Simulation summary

PBE+D3(BJ) predicts that VSn2S3Se3 (P3m1) (-1% biaxial strain in the (0001) plane) has an out-of-plane strain ε⊥ for the (0001) orientation of 0.927 %.
DFT (PBEsol) predicts that TaW6 (C2/m, #12) ((001)-plane biaxial strain: -2.4%) has a V/N of 15.5 Å³ per atom.
HSE06@PBE gives RbKAs2F12 (P-1) a computed E_gap of 7.79 eV.
PET-OMAD-S (machine-learned potential) predicts that VTa2NbN4 (P3m1, #156) (under 6 GPa pressure) has a V/N of 11.9 Å³ per atom.
HSEsol predicts that a sheet of GaHO2 (on the lattice of AuHO2) has a computed E_gap of 3.35 eV.
DFT-LDA gives a sheet of BiSb3S6 (remark: doubtful: the cells may differ in a second way, such as a distortion that only some of them made, so their differences needn't come from the stated change) an ionization potential (IP) of 5.34 eV.
DFT (PBEsol) predicts that K3TaO8 (I-42m, #121) has a cell length a of 6.782 Å, a unit-cell edge length c of 7.775 Å, a crystal density of 3.958 g/cm^3 and an average nearest-neighbour interatomic distance of 1.837 Å. Experimentally, K3TaO8 (I-42m) has a = 6.79, c = 7.9 Å (K3CrO8 type).
r2SCAN meta-GGA gives Mn3Sn (P6_3/mmc, #194) ((0001)-plane biaxial strain: +1.6%) a largest local magnetic moment (spin contribution) of 2.764 μ_B. In the lab, unstrained Mn3Sn (P63/mmc) shows an ordered moment of 3 μB (for Mn, by neutron diffraction).